Calculated properties

At the GGA-PBEsol level, the (11-20) VSiC2 surface (space group P3m1) (4.7 Å thick film) shows a work function φ of 4.63 eV.
According to GGA-PBEsol, the (11-20) Cd3S2Se surface (space group P-3m1) (5.8 Å thick film) has a work function φ of 4.99 eV.
According to r²SCAN, the (100) PtPdGe2 surface (space group Pmn21) (3.7 Å thick film) has a work function φ of 5.03 eV.
According to r²SCAN, the (001) MnNi2Ge2 surface (space group Cmcm) (14.4 Å thick film) (remark: doubtful) has a work function φ of 4.73 eV.
At the DFT-LDA level, the (100) HfTiGeSi3 surface (space group C2) (8.7 Å thick film) shows a work function φ of 4.17 eV.
According to GGA-PBEsol, the (11-20) HfZr surface (space group P-6m2) (7.9 Å thick film) has a work function φ of 3.19 eV.
According to GGA-PBE, the (001) rock salt TiC surface (13.0 Å thick film) has a work function φ of 4.52 eV. Measurements on it find a work function of 3.8 eV ((001) face, experiment quoted from Oshima et al.).
According to r²SCAN, In substituting for W in a sheet of WTe2 (25% In) has a work function φ of 4.61 eV.